DFT results

According to DFT (r2SCAN), Ba2 O1 Te1 (P4/mmm) (remark: doubtful: the cell and its end members may not have kept one structure) has a mixing energy relative to BaO and BaTe in the Fm3̄m structure of 559.7 meV per atom.
At the DFT-PBEsol level, Cu1 In1 S4 Si1 (I4̄) (lattice fixed to that of CuInSiSe₄) (remark: doubtful) shows a static dielectric constant κ of 11.
In experiments on unstrained Ge2 Sc1 (Cmcm), the band gap is 0 eV (a metal, no gap). According to DFT (LDA), Ge2 Sc1 (Cmcm) (uniaxial strain ε = +1.2% along [001]) has a calculated electronic band gap of 0.0 eV.
At the DFT (r2SCAN) level, Al5 Cu1 Zr1 (P4/mmm) shows a volume of 17 Å3/atom.
At the DFT-PBEsol level, Mn1 O6 Sn1 Sr2 (I4/m) ((001) in-plane biaxial strain of -1.2%) shows a largest single-site spin moment (m_max) of 2.482 μ_B, a total energy per atom referenced to zero strain of 3.363 meV per atom and a mean in-plane normal stress in the tension-positive convention of -3.809 GPa.
At the DFT-PBEsol level, B2 TiCo (biaxially strained by +3% in the (110) plane, cell otherwise fixed) shows a magnetization M of 0.4 μ_B/atom.
According to rSCAN, In1 Pt1 Ti6 (Pm3̄) has a volume of 17 Å3/atom.
At the SevenNet-l3i5 (machine-learned potential) level, Cu1 Ge2 Pd1 Sc1 (I4̄m2) ((001) in-plane biaxial strain of -3.6%) (remark: without LO-TO splitting) shows a highest phonon wavenumber at q = 0 (without LO–TO splitting) of 300 1/cm.